We ran r2SCAN+rVV10 on ordered MgIn$_{0.25}$Ga$_{0.75}$SbSe (space group Pm, no. 6) and found that its ρ$_{calc}$ is 4.52 g/cm3, its energy above the convex hull of competing phases is 67 meV per atom and its cohesive energy is 3.33 eV atom⁻¹.

We ran HSE06+D3 on orthorhombic zinc(II) chloride and found that its E$_{form}$ is -1.3 eV atom⁻¹. In the lab, it shows a formation enthalpy of -415.1 kJ/mol (at 298 K).

We ran r2SCAN meta-GGA on Ba$_3$RbO$_2$ (space group Cmcm, no. 63) and found that its ρ$_{calc}$ is 2.73 g/cm3, its energy above the convex hull of competing phases is 41 meV per atom, its cohesive energy is 3.90 eV atom⁻¹ and its density of states at the Fermi level is 0.34 per eV per atom.

We ran r2SCAN+rVV10 on SrHfSe3 (space group P63/mmc) and found that its volume is 27 Å^3/atom.